Crystal	Symmetry	Case	Theory	Remark	Result	experiment
NbFeSn	F-43m	-	r2SCAN meta-GGA	-	atomic volume 18 Å³ per atom	-
LuSc2WRu4	P4/mmm	(2 0 1) surface plane	r2SCAN meta-GGA	-	work function φ 4.1 eV	-
Lu2ZrO5	Cmcm	-	HSE06 hybrid DFT	-	calculated bandgap energy 5.8 eV	-
ReI3	Pmmn	-	r2SCAN+rVV10	the magnetic order is undecided	total magnetic moment per atom 0.2 Bohr magnetons per atom	-
ZnBeTe2	R3m	(11-20) surface plane, sites: 1	RPA, on RPBE's structures	relaxed again to a volume 11% larger than its try's	RPA adsorption energy of CO -0.41 eV	-
Ni2ZnSi	Fm-3m	-	r2SCAN meta-GGA	-	ΔHf -0.4 eV/atom	-
Ni3Pt2Be4	I4/mmm	-	r2SCAN meta-GGA	-	density 10.98 g/cm3; decomposition energy (negative if stable) 81 meV atom⁻¹; cohesive energy (E_coh) 5.00 eV/atom; DOS(EF) 0.38 per eV per atom	-
KGd3O2NI3	Fmmm	-	HSEsol	-	calculated minimum direct energy gap 3.18 eV; bandgap calculated with spin–orbit coupling (SOC) 3.13 eV; density 5.93 g/cm3; decomposition energy (negative if stable) 44 meV atom⁻¹	-
GeSb	R3m	-	r2SCAN meta-GGA	-	atomic volume 27 Å³ per atom	-
Sr2MgCdAs2Se	R3m	-	r2SCAN meta-GGA	-	atomic volume 27 Å³ per atom	-
Mo2N	P63/mmc	-	r2SCAN meta-GGA	-	atomic volume 12 Å³ per atom	Mo2N (I41/amd): volume 11.76 Å³/atom (diffraction)
Mg4Zn4Sn7As16	P-4	-	r2SCAN+rVV10	-	atomic volume 26 Å³ per atom	-
GeSiSe3	P21/c	-	r2SCAN+D4	-	rigidity modulus 14 GPa; Young's modulus 34 GPa	-
Si3AsH6	P-3	-	DD-RSH-CAM with spin-orbit coupling	-	calculated Eg^dir − Eg (DD-RSH-CAM) 0.11 eV	-
Fe3Si	P63/mmc	(0001) surface plane, slab: large	learned potential, on a structure that it relaxed and DFT didn't	-	COOH adsorption energy from a machine learning potential (structure relaxed with that potential, not DFT) -0.67 eV; HCOO adsorption energy from a machine learning potential (structure relaxed with that potential, not DFT) -1.34 eV; COOH adsorption energy minus HCOO adsorption energy from a machine learning potential on its own optimised structure without DFT reoptimisation 0.67 eV	-
Dy2O3	R-3m	-	DFT (PBEsol)	-	density 9.35 g/cm3; decomposition energy (negative if stable) 70 meV atom⁻¹	Dy2O3 (cubic, Ia-3): density 8.157 g/cm³